Computed values

r²SCAN predicts that the Y-Co-Al compound YCoAl in Cmcm has a formation energy of -0.34 eV/atom.

r²SCAN predicts that K<sub>2</sub>TiB<sub>2</sub>O<sub>6</sub> in R-3m has a density of 3.11 g/cm³, an energy above competing phases of 3 meV/atom and a cohesive energy of 5.97 eV/atom.

r²SCAN predicts that the barium manganese oxide BaMnO<sub>2</sub> in Cmcm has a formation energy of -2.39 eV/atom.

r²SCAN predicts that the lithium manganese phosphide Li<sub>5</sub>Mn<sub>3</sub>P<sub>4</sub> in I-42m has a density of 2.77 g/cm³, an energy above competing phases of 19 meV/atom, a cohesive energy of 3.33 eV/atom and a states at Fermi level of 0.33 per eV per atom.

GGA-PBE predicts that the scandium hydride Sc<sub>2</sub>H in P-3m1 has a formation energy of -0.27 eV/atom.

r²SCAN gives the lithium manganese fluoride LiMnF<sub>4</sub> in P2<sub>1</sub>/c (element: Li) an energy above rivals once emptied of Li of 47 meV per atom.

r²SCAN+rVV10 predicts that ordered Mg<sub>0.75</sub>Cd<sub>0.25</sub>Te in P-4m2 has a magnetic moment of 0.00 μB/atom.

r²SCAN+rVV10 gives CsTaAs2 in I-42d a density of 5.22 g/cm³, an energy above competing phases of 294 meV/atom and a cohesive energy of 4.16 eV/atom.

r²SCAN+U gives the cadmium nickel fluoride CdNiF<sub>4</sub> in P-42<sub>1</sub>m a volume of 13.1 Å³/atom.

r²SCAN predicts that ordered NaHg<sub>0.25</sub>Cd<sub>0.5</sub>Zn<sub>0.25</sub> in P-4m2 (spin-restricted) has a formation energy of -0.09 eV/atom.

r²SCAN+rVV10 gives PbPoS<sub>3</sub> in Pnma a formation energy of -0.34 eV/atom.

r²SCAN+rVV10 predicts that the barium nickel zinc silicide BaNi<sub>3</sub>ZnSi<sub>4</sub> in Cmcm (spin-restricted) has a formation energy of -0.43 eV/atom.

GW (G₀W₀@HSE06) gives barium dihydride in Pnma a computed band gap of 5.09 eV.

r²SCAN gives KCu2TaS4 in Ama2 a volume of 23.7 Å³/atom.

r²SCAN+rVV10 gives cubic FeCsO<sub>2</sub> a computed least direct gap of 3.06 eV.

GGA-PBE predicts that LiOH·H<sub>2</sub>O in P2 (compare: structure) has a volume in PBE of 7.22 Å³ per atom and a formation energy in PBE of -1.185 eV per atom. As measured, LiH3O2 (C2/m) has a volume of 7.59 Å³/atom (diffraction). As measured, LiOH(H2O) (C2/m) has a formation enthalpy of -790.5 kJ/mol (298 K).

r²SCAN gives monoclinic lithium metazirconate in C2/c a density of 4.19 g/cm³, an energy above competing phases of -18 meV/atom and a cohesive energy of 5.85 eV/atom. When Li2ZrO3 (C2/c) is measured, the density is 4.15 g/cm³.

r²SCAN gives the palladium copper boride Pd<sub>6</sub>Cu<sub>2</sub>B in P-3m1 a formation energy of -0.15 eV/atom.

GGA-PBE gives Cs2Pt3Se4 in Fmmm a magnetic moment of 0.00 μB/atom.

r²SCAN gives silver orthovanadate in P1 (spin-restricted) a formation energy of -1.21 eV/atom.

r²SCAN predicts that the radium strontium hafnium oxide RaSrHf<sub>2</sub>O<sub>6</sub> in Imm2 has a volume of 14.4 Å³/atom.

r²SCAN+rVV10 gives the K-Sr-Cd-Bi compound K<sub>2</sub>SrCdBi<sub>2</sub> in Pmc2<sub>1</sub> a formation energy of -0.69 eV/atom.

r²SCAN+D4 predicts that δ-aluminum oxide hydroxide in Pmn2<sub>1</sub> has a computed least direct gap of 6.96 eV.

r²SCAN with independent particles and HSE06's gap, at long wavelengths predicts that the barium hafnium nitride BaHfN<sub>2</sub> in P4/nmm (gap: HSE06, wavelength: 450, thickness: 500) has a long-wave refractive index by independent particles of 2.49 and a long-wave birefringence by independent particles of 0.112.